DFT results

1. RbBi2F7 (Cmmm): r2SCAN volume per atom 19.1 Å3/atom
2. IrSiTe3 (R-3): r2SCAN+rVV10 volume per atom 26.6 Å3/atom
3. Ru3As2P4 (Pnnm): r2SCAN volume per atom 15.3 Å3/atom
4. MgNiGeO4 (Imma): r2SCAN volume per atom 10.3 Å3/atom
5. Cs3RhF6 (Fm-3m): r2SCAN volume per atom 21.4 Å3/atom
6. SrMnGeSi (I-4m2): r2SCAN volume per atom 21.2 Å3/atom
7. LiMgFeF6 (Cmm2): r2SCAN+U volume per atom 10.9 Å3/atom
8. YScSe3 (Cmcm): r2SCAN+rVV10 volume per atom 23.4 Å3/atom
9. Cu4AsTe3 (Fmm2): PBEsol volume per atom 20.6 Å3/atom
10. CoFe3O6 (C2): r2SCAN+U volume per atom 10.8 Å3/atom
11. MoTc2Al2Ge4 (I4mm): r2SCAN volume per atom 14.4 Å3/atom
12. EuRhGa2 (Cmcm): r2SCAN volume per atom 19.8 Å3/atom
13. TaWNi2B2 (P21/m): PBE volume per atom 10.7 Å3/atom
14. (PH4)(H2PO2) (Cmme): r2SCAN+D4 volume per atom 9.2 Å3/atom
15. Fe4Pt3Au (P4/mmm): PBE volume per atom 14.3 Å3/atom
16. TaW (Pm-3m): r2SCAN volume per atom 16.8 Å3/atom
17. LuYNCl3 (P21/m): HSE06 volume per atom 22.1 Å3/atom
18. BaSrAlRuO6 (F-43m): r2SCAN volume per atom 11.9 Å3/atom
19. LiCo2Ge (Fm-3m): r2SCAN volume per atom 10.6 Å3/atom [measured: volume = 11.41 Å³/atom (diffraction)]
20. Sr2CrRuO6 (Pmma): r2SCAN+U volume per atom 11.8 Å3/atom
21. CsRb2InF6 (Pc): r2SCAN volume per atom 20.6 Å3/atom
22. BaBO2Cl (P21): r2SCAN+rVV10 volume per atom 18.7 Å3/atom
23. tetragonal double perovskite Cs2AgAuCl6: HSEsol volume per atom 29.2 Å3/atom [measured: volume = 29.98 Å³/atom (diffraction)]
24. ordered EuTe0.5S0.5 (R-3m): PBE volume per atom 29.7 Å3/atom
25. LaBi (Fm-3m), no spin: r2SCAN volume per atom 37.0 Å3/atom
26. LiCo3O4 (Pmn21): r2SCAN volume per atom 11.0 Å3/atom
27. TbScO3 (R-3): r2SCAN volume per atom 13.1 Å3/atom [measured: TbScO3 (Pnma): volume = 12.39 Å³/atom (diffraction)]
28. Ca6MoTeO12 (R-3): r2SCAN volume per atom 13.9 Å3/atom
29. CaEu2Te3 (P-3m1): r2SCAN volume per atom 34.4 Å3/atom
30. YBr3 (P63/mmc): r2SCAN+D4 volume per atom 39.1 Å3/atom
31. NaCr2H5 (I4mm): r2SCAN volume per atom 10.6 Å3/atom
32. LuOCl (P4/nmm): r2SCAN+D4 volume per atom 15.9 Å3/atom